* orthorhombic sodium silver chloride Na2AgCl3 [#71], under biaxial strain of +2% in the (001) plane: DFT-HSE06 mean atomic volume 22.9 Å^3/atom
* hexagonal SiSn [#186]: MS1 mean atomic volume 27.4 Å^3/atom
* purple plague (Al2Au) [#225]: DFT-PBEsol mean atomic volume 18.0 Å^3/atom [observed: volume 18.00 Å³/atom (diffraction)]
* tetragonal Co-Pd-Pt compound Co2PdPt5 [#139]: r2SCAN+rVV10 mean atomic volume 14.3 Å^3/atom
* infinite-layer CuO2Sr [#123], under biaxial strain of +0.8% in the (001) plane: optPBE-vdW mean atomic volume 13.9 Å^3/atom
* orthorhombic Nb-W compound NbW [#65], under 7.5 GPa: SevenNet-l3i5 (machine-learned potential) mean atomic volume 16.6 Å^3/atom
* orthorhombic Mg-Zn-Zr-Bi compound MgZnZr2Bi2 [#74]: r2SCAN+SOC mean atomic volume 23.7 Å^3/atom
* tetragonal Nb-Ir-Pt compound NbIr2Pt [#123]: DFT-r2SCAN mean atomic volume 15.1 Å^3/atom
* tetragonal Y-V-Ga compound YV2Ga2 [#139], under 10 GPa: DFT (LDA) mean atomic volume 15.4 Å^3/atom
* hexagonal In-Cu compound InCu [#194]: DFT-PBEsol mean atomic volume 18.3 Å^3/atom
* tetragonal Ta-W-Mo compound TaW2Mo5 [#139]: DFT-PBEsol mean atomic volume 15.6 Å^3/atom
* monoclinic potassium rhodium telluride KRhTe2 [#12]: DFT-r2SCAN mean atomic volume 28.2 Å^3/atom
* tetragonal Y-Ru-Au compound Y3Ru2Au [#123]: DFT-r2SCAN mean atomic volume 20.7 Å^3/atom
* SiGeO4 [P2/c]: PET-OMat-S (machine-learned potential) mean atomic volume 8.7 Å^3/atom
* hexagonal Ba-Pt-Ga compound BaPt3Ga2 [#191]: OFR2 mean atomic volume 18.7 Å^3/atom
* cubic zinc magnesium platinum antimonide ZnMgPtSb [#216]: DFT-r2SCAN mean atomic volume 18.1 Å^3/atom
* cubic Pd-Ni-Sn compound Pd2NiSn [#225]: DFT-HSE06 mean atomic volume 15.0 Å^3/atom
* Rb2TlInBr4 [P2/m]: DFT-r2SCAN mean atomic volume 39.3 Å^3/atom
* orthorhombic Ag2BeBr2I2 [#42]: DFT-r2SCAN mean atomic volume 32.3 Å^3/atom
* rhombohedral thallium tungsten oxide Tl6WO12 [#148]: revPBE0 mean atomic volume 13.7 Å^3/atom
* rhombohedral AgAsBiLiO6 [#146]: DFT-r2SCAN mean atomic volume 12.8 Å^3/atom
* LiHfPtAl [F-43m]: DFT-r2SCAN mean atomic volume 15.5 Å^3/atom
* monoclinic In-Zn compound In5Zn [#12]: DFT-PBEsol mean atomic volume 23.8 Å^3/atom
* hexagonal Au-Pd-In compound Au3Pd2In [#187]: DFT-PBEsol mean atomic volume 16.8 Å^3/atom